Computed values

Task: estimate the LAK result for NaSbO3 (Cmcm) (+2% uniaxial strain along [010]).
Answer: calculated energy gap 1.77 eV
Experimentally, unstrained NaSbO3 (ilmenite, R-3) has a band gap of 3.6 eV.

Task: estimate the r²SCAN result for cubic BaSrNiSbO6 (F-43m) (under biaxial strain of -2% in the (001) plane).
Answer: V/N 12.2 Å3/atom

Q: What does GGA-PBEsol give for NbGaF3 (Pm-3m)?
A: The V/N is 14.8 Å3/atom.

Q: What does r2SCAN+rVV10 give for SnGeAs4Te8 (C2/m)?
A: The formation energy per atom is -0.03 eV atom⁻¹.

Q: What does r2SCAN+D3(BJ) give for triclinic C48H20Cl4 (P-1)?
A: The b-axis lattice constant is 14.01 Å, the c-axis length is 14.70 Å, the crystal density is 1.643 g/cc, the average distance from each atom to its closest neighbor is 1.241 Å, the minimum distance from H to its nearest neighbors is 1.075 Å and the longest center-to-vertex distance in the H coordination polyhedron is 1.084 Å.
Experiment gives C48H20Cl4 (P-1) a = 4.074, b = 14.151, c = 14.771 Å (single crystal, 200 K, single-crystal X-ray diffraction, on the paper's own axes).

Task: estimate the GGA-PBEsol result for tetragonal YZr2N3 (I4/mmm).
Answer: mean density of states in a window of roughly ±0.2 eV centred on EF 0.266 states/eV per atom

Q: What does MACE-MPA-0 (machine-learned potential) give for HfV3C3Si (R3m) (remark: without LO-TO splitting)?
A: The highest Γ-point phonon frequency is 602 cm⁻¹.

Q: What does r2SCAN+D3(BJ) give for triclinic C8H7BrO2 (P-1) (at a pressure of 4 GPa)?
A: The electron band mass is 5.61 m0.

Task: estimate the r²SCAN result for Ni2Pd2Au3In2 (P-1) (P-1 order with 57% unlike pairs).
Answer: mean density of states in a window of roughly ±0.4 eV centred on EF 0.490 states/eV per atom and energy relative to the Cm ordering -5.018 meV/atom

Q: What does HSE06+D3(BJ) give for triclinic C18H12ClN3O3 (P-1) (at a pressure of 8 GPa) (remark: without LO-TO splitting)?
A: The highest Γ-point phonon frequency is 3394 cm⁻¹.

Task: estimate the r²SCAN result for monoclinic ordered Rb0.5Na0.5PbSb0.25As0.75 (Cm) (under biaxial strain of +1% in the (001) plane).
Answer: V/N 33.7 Å3/atom

Task: estimate the HSE result for tetragonal BaAu3Si (P4/nmm).
Answer: mean density of states in a window of roughly ±0.2 eV centred on EF 0.437 states/eV per atom

Task: estimate the r²SCAN result for monoclinic Sr2YBiO2Te3 (Cm) (under biaxial strain of +1.2% in the (001) plane).
Answer: V/N 28.6 Å3/atom

Q: What does SevenNet-l3i5 (machine-learned potential) give for tetragonal Hf2OCl5 (I4/mmm)?
A: The formation energy per atom is -1.99 eV atom⁻¹.

Task: estimate the DSH result for BiFeO3 (P4mm) (+3% uniaxial strain along [100]).
Answer: total magnetic moment per atom 0.00 μB per atom
In experiments on BiFeO3 (perovskite), the saturation moment per atom is 0.01 μB (in a saturating field, 5 K, weak ferromagnetism of canted antiferromagnet, epitaxial film, SQUID magnetometry).

Q: What does GGA-PBEsol give for tetragonal AgTaF6 (silver hexafluorotantalate) (P42/mcm)?
A: The formation energy per atom is -2.68 eV atom⁻¹.